Calculated properties

tetragonal RbScCuN₂ (space group P-4m2) by PBEsol -> theoretical band gap 0.00 eV
orthorhombic ordered Zr₀.₂₅Ti₀.₇₅O₂ (space group C222), +3% uniaxial strain along [001] by GFN1-xTB (tight binding) -> theoretical band gap 1.68 eV
orthorhombic In₂AuGaP₄ (space group Pmm2), +2.4% biaxial strain in the (100) plane by LDA -> theoretical band gap 0.00 eV
NaBiTi2O6 (space group P4mm) by HSE06 -> theoretical band gap 3.75 eV; vs observed: Bi0.5Na0.5TiO3 (rhombohedral perovskite, R3c): band gap = 3.07 eV (powder, UV-vis absorption)
Cs2AgBiF6 (space group Fm-3m) by PBE0 -> theoretical band gap 4.85 eV
trigonal HgZn₂SeTe₂ (space group P3m1), at 4 GPa by B3LYP -> theoretical band gap 0.96 eV
monoclinic AlSc₂N₃ (space group C2/m) by r2SCAN -> theoretical band gap 0.77 eV
tetragonal YTaO₄ (yttrium orthotantalate) (space group P-4m2) by LDA -> theoretical band gap 2.67 eV; vs observed: YTaO4 (P2/c): optical gap = 5.1 eV (at an unstated temperature, from absorption and luminescence, on a powder)
CaC2-type yttrium dicarbide, +3% biaxial strain in the (100) plane, other dimensions held by LDA -> theoretical band gap 0.00 eV; vs observed: unstrained YC2 (I4/mmm): band gap = 0 eV (a metal, no gap)
MgGeN2 (space group R3m), -0.75% biaxial strain in the (0001) plane by HSE06@PBE -> theoretical band gap 1.57 eV; vs observed: MgGeN2 (Pna21): band gap = 4.28 eV (film, optical transmittance)
cubic La₂RuTiO₆ (space group Fm-3m), at 5 GPa by PBE0 -> theoretical band gap 1.77 eV
ZrSSe, nanosheet, on the lattice of SnSSe by HSE06@PBE -> theoretical band gap 1.80 eV
CdZn3S2Se2 (space group R3m), +2.4% biaxial strain in the (11-20) plane by rVV10 -> theoretical band gap 0.74 eV
tetragonal ordered ZnS₀.₅Se₀.₅ (space group P-4m2) by GW (G₀W₀@PBEsol) -> theoretical band gap 2.39 eV
hexagonal ZrVS₄ (space group P-6m2), -1% biaxial strain in the (0001) plane by HSE03 -> theoretical band gap 0.00 eV
cubic perovskite magnesium metatitanate by GW (G₀W₀@PBE) -> theoretical band gap 2.51 eV; vs observed: MgTiO3 (R-3): band gap = 3.7 eV (298 K)